Computed values

At the rigid-ion Morse (force field) level, MgSiO<sub>3</sub> in C2/m (+1.5% biaxial strain in the (001) plane) shows a mean atomic volume of 10.4 Å3/atom. When unstrained MgSiO3 (Pbca) is measured, the volume is 10.39 Å³/atom (diffraction).
According to PBEsol, CuIn in Imma has a mean atomic volume of 17.1 Å3/atom.
At the SevenNet-l3i5 (machine-learned potential) level, Pb<sub>3</sub>HfNb<sub>2</sub>O<sub>9</sub> in P4/mmm shows a mean atomic volume of 14.1 Å3/atom.
At the PBEsol+D3(BJ) level, zinc-blende SnC (-1.6% uniaxial strain along [110]) shows a mean atomic volume of 15.4 Å3/atom.